Simulation summary

compound, symmetry, system, observed, method, result
MnBaSb2, #139, +2% biaxial strain in the (001) plane, "MnBaSb2 (I4/mmm): ordered moment 3.95 μB (for Mn, at 4 K, by neutron diffraction, on a single crystal)", LDA, maximum spin magnetic moment on a single atom 3.624 Bohr magnetons
α-cristobalite-like carbon dioxide, -, -, -, PBE+D3, computed electronic band gap 6.65 eV